Simulation summary

crystal & symmetry & case & functional & calculated E_g [eV] & experiment \\
\hline
chalcopyrite MgSiP2 & - & - & DFT-HSE06 & 2.00 & band gap = 2.2 eV \\
Pb2CdSnS4 & R-3m & fixed Pb2CdSnSe4 cell & DFT-HSE06 & 1.08 & - \\
Y2BiO2 & I4/mmm & ε = +4.5% along [100], all other strain components zero & DFT-HSE06 & 0.00 & unstrained Y2BiO2 (I4/mmm): band gap = 0 eV (a metal, no gap) \\
InAlAsSb & P222_1 & - & LC-ωPBE+SOC & 4.91 & - \\
BeS & R-3m & - & r2SCANh & 4.41 & BeS (F-43m): band gap = 5.5 eV \\
Na2ScF5 & Immm & P = 6 GPa & DFT-HSE06 & 8.46 & - \\
PbTe & P6_3/mmc & biaxial ε_∥ = +2.4%, (11-20) plane & LC-ωPBE+SOC & 3.02 & unstrained PbTe (rock salt, Fm-3m): band gap = 0.32 eV (300 K) \\
SnC & P4_2/mnm & -0.5% [001] uniaxial strain & r2SCANh & 1.83 & - \\
MgHg3S3Te & Pmn21 & on the lattice of CdHg3S3Te & DFT-HSE06 & 1.09 & - \\
Ta2RuAl3 & R-3m & on the lattice of Hf2RuAl3 & HISS & 0.00 & - \\
Ba4Zn & I4/m & - & HSEsol & 0.00 & - \\
SnGe5Si2 & Cmm2 & +3% biaxial strain in the (001) plane & GFN1-xTB (tight binding) & 0.00 & - \\
AuGaS2 & I-42d & - & HSEsol & 1.01 & - \\
HfMoGe & Pnma & +1% biaxial strain in the (010) plane, other dimensions held & HISS & 0.00 & - \\
GeSi3O8 & Cmmm & - & vdW-DF2 & 2.95 & - \\
PbAg2Se2 & P-3m1 & - & N12-SX & 0.93 & - \\